Calculations on wurtzite zinc sulfide in P63mc, no. 186 with r2SCAN yield a volume of 19.5 Å³/atom. Experiment gives it a volume of 19.81 Å³/atom (diffraction).
Calculations on MoSSe in P-6m2, no. 187 (+3% biaxial strain in the (0001) plane) with vdW-DF-C09 yield a volume of 19.7 Å³/atom.